First-principles data

## VSn3S3Se5 (P3m1)
r2SCAN+D3(BJ) results
remark: doubtful: it includes the strain energy of another functional's geometry
E_form: -0.31 eV/atom

## SnPbO3 (R-3), under an applied pressure of 10 GPa
hybrid DFT (HSE06) results
conduction-band effective mass: 0.61 mₑ

## Sc4Co3 (R-3m), on the lattice of Sc4Ir3
hybrid DFT (HSE06) results
DOS near E_F (about ±0.2 eV): 0.606 states/eV per atom

## SbNi2GaO6 (R3)
vdW-DF-cx+U results
total magnetic moment per atom: 0.00 μB/atom

## Ga2Ti6C (Fm-3m)
RPA@PBEsol results
remark: doubtful: it includes the strain energy of another functional's geometry
E_form: -0.48 eV/atom

## Cu2Au3 (P-3m1)
MACE-MPA-0 (machine-learned potential) results
E_form: 0.04 eV/atom

## Ni2EuSb2 (I4/mmm)
DFT-PBEsol results
DOS near E_F (about ±0.2 eV): 1.342 states/eV per atom
electron spin polarization in an energy window around E_F: 64.71 %
largest on-site spin moment: 6.519 μB

## SnGe3Si6 (Imm2)
PET-MAD-S 1.6 (machine-learned potential) results
E_form: 0.04 eV/atom

## AgSbS2 (Pnma), +1% biaxial strain in the (010) plane
DD-r2SCANH results
calculated lowest direct band-gap energy E_dir: 1.955 eV
measured: unstrained AgSbS2 (miargyrite, monoclinic, Cc): band gap = 1.72 eV (powder, diffuse reflectance spectroscopy)

## C8H8O2Te2 (P-1)
HSE06+D3(BJ) results
calculated VBM–CBM gap: 0.90 eV

## HfMn2TeO8 (Cmmm), moments aligned ferromagnetically
PBEsol+SOC results
total magnetic moment per atom: 0.50 μB/atom

## Al3NiRu2 (P4/mmm)
DFT (r2SCAN) results
lattice constant a: 2.976 Å
c-axis length: 8.681 Å
volumetric mass density: 7.379 g/cm³
average nearest-neighbor distance: 2.541 Å
distance from aluminum to the closest atom in its first coordination shell: 2.527 Å
distance from Al to its farthest first-shell neighbor: 2.976 Å

## PtNb7 (I4/mmm)
DFT (r2SCAN) results
DOS near E_F (about ±0.2 eV): 0.737 states/eV per atom

## Sr2SI2 (R-3m)
PBEsol+D3(BJ) results
bulk modulus B: 25 GPa

## PtS2 (Pnnm)
PET-OMat-S (machine-learned potential) results
average volume per atom: 18.2 Å^3/atom
measured: PtS2 (P-3m1): volume = 18.26 Å³/atom (diffraction)

## Pt3OsY2Si4 (P-4m2)
hybrid DFT (HSE06) results
calculated VBM–CBM gap: 0.00 eV

## Al3Ni2Co (P4/mmm)
OFR2 results
DOS near E_F (about ±0.2 eV): 0.472 states/eV per atom

## Pt3CdMgSi (R3m)
PET-OMAD-S (machine-learned potential) results
bulk modulus B: 165 GPa

## Ta3Ru3AgAl (Pmm2)
hybrid DFT (HSE06) results
E_form: -0.10 eV/atom

## Ag2AsF8 (C2/m)
OFR2 results
DOS near E_F (about ±0.4 eV): 0.243 states/eV per atom

## La2CdPtO6 (R-3), +2.4% uniaxial strain along [1-100]
B3LYP results
calculated VBM–CBM gap: 3.74 eV

## YSn3 (Cmcm), at 2 GPa
DFT (r2SCAN) results
bulk modulus B: 70 GPa

## MnGe2SeTe2 (I4/mmm)
DFT (r2SCAN) results
remark: not the ground state
largest on-site spin moment: 4.633 μB

## Co2WV3Ge3 (Amm2)
DFT-PBEsol results
E_form: -0.26 eV/atom

## Fe2VS4 (Cm)
vdW-DF-C09 results
remark: doubtful: the cells may be in different spin or electronic states, so their differences needn't come from the stated change
DOS near E_F (about ±0.2 eV): 0.637 states/eV per atom

## Zn8Ag3 (C2/m)
DFT (r2SCAN) results
remark: without LO-TO splitting
maximum zone-center phonon frequency (no LO-TO splitting): 179 1/cm

## Ga4Au3NiCa2 (P-4m2)
DFT (LDA) results
remark: doubtful: it includes the strain energy of another functional's geometry
E_form: -0.56 eV/atom

## MoSe2 (P21/m), biaxial ε_∥ = -3.6%, (001) plane
rev-vdW-DF2 results
calculated VBM–CBM gap: 0.00 eV
measured: unstrained MoSe2 (2H, P63/mmc): band gap = 1.1 eV (indirect)

## Pd2Yb (Fd-3m)
hybrid DFT (HSE06) results
average volume per atom: 18.4 Å^3/atom

## HfIn2Br2I4 (C2/m), +3% biaxial (100) strain at constant perpendicular cell length
hybrid DFT (HSE06) results
average nearest-neighbor distance: 2.893 Å
distance from hafnium to the closest atom in its first coordination shell: 2.555 Å
distance from Hf to its farthest first-shell neighbor: 2.871 Å

## In2RhHf6 (P-62m)
vdW-DF-C09 results
DOS near E_F (about ±0.2 eV): 1.115 states/eV per atom

## Ru3MnV2 (P4/mmm)
mBEEF results
remark: not the ground state
total magnetic moment per atom: 0.80 μB/atom